| formula | symmetry | case | measured | method | remark | result |
|---|---|---|---|---|---|---|
| Y-Ru-Ni compound Y$_3$RuNi$_2$ | P4/mmm, No. 123 | - | - | DFT (r2SCAN) | - | frequency of the lowest Γ-point optical mode (negative values denote imaginary frequencies) 66.53 cm-1 |
| Ca-Sn-Al compound Ca$_2$Sn$_3$Al | Cm, No. 8 | - | - | MACE-MPA-0 (machine-learned potential) | - | volume 27.5 Å³/atom |
| Hg$_5$S$_2$Se$_3$ | R3m, No. 160 | - | - | PET-OMat-S+D3(BJ) (machine-learned potential) | - | frequency of the lowest Γ-point optical mode (negative values denote imaginary frequencies) 18.28 cm-1 |
| scandium aluminum nitride Sc$_5$AlN$_6$ | Cmmm, No. 65 | - | - | hybrid DFT (HSE06) | - | enthalpy of formation -1.90 eV per atom |
| C$_4$F$_{12}$P$_2$ | P$\bar{1}$, No. 2 | under an applied pressure of 1.5 GPa | - | r2SCAN+D3(BJ) | - | calculated E$_g$ 4.11 eV |
| beryllium oxide BeO | Pm$\bar{3}$n, No. 223 | - | BeO (wurtzite, P63mc): band gap 10.6 eV | evGW0@r2SCAN | - | calculated E$_g$ (direct) 7.980 eV |
| aluminum tantalum oxide AlTaO$_4$ | I4$_1$md, No. 109 | - | - | hybrid DFT (HSE06) | - | calculated E$_g$ 4.35 eV |
| magnesium zinc selenide Mg$_3$ZnSe$_4$ | P$\bar{4}$3m, No. 215 | - | - | PET-OMat-S (machine-learned potential) | - | volume 26.1 Å³/atom |
| AlGaSb2O8 | P2 | - | - | DFT (r2SCAN) | - | frequency of the lowest Γ-point optical mode (negative values denote imaginary frequencies) 176.5 cm-1; direction-averaged optical dielectric constant 3.953; static refractive index n(0) averaged over directions 1.988 |
| Ga$_2$InNSb$_2$ | Cm, No. 8 | - | - | DFT (PBEsol) | - | volume 23.0 Å³/atom |
| Hf2TiMnAl3 | P6mm | - | - | SCAN | doubtful: it includes the strain energy of another functional's geometry | enthalpy of formation -0.35 eV per atom |
| zinc bismuth indium sulfide ZnBiInS$_4$ | Imma, No. 74 | - | - | PET-MAD-S 1.6+D3(BJ) (machine-learned potential) | - | enthalpy of formation -0.74 eV per atom |
| TeSeO$_6$ | R$\bar{3}$, No. 148 | +2.4% strain along [0001], no Poisson relaxation | - | DFT (r2SCAN) | - | calculated E$_g$ (direct) 1.370 eV |
| Hf$_3$TeSe | Cmcm, No. 63 | - | - | optB88-vdW | doubtful: it includes the strain energy of another functional's geometry | enthalpy of formation -0.79 eV per atom |
| Rb2KTeH | P4/mmm, tetragonal | - | - | WC | - | elastic constant C$_{13}$ 7.24 GPa; elastic constant C$_{33}$ 31.66 GPa; elastic constant C$_{44}$ 11.32 GPa; ν$_H$ 0.203; polycrystalline longitudinal sound velocity 2.951 km/s; shear sound speed (polycrystalline) 1.801 km/s |
| Be$_2$AsN$_3$ | Cmc2$_1$, No. 36 | under an applied pressure of 10 GPa | - | DFT (PBEsol) | - | calculated E$_g$ (direct) 3.887 eV |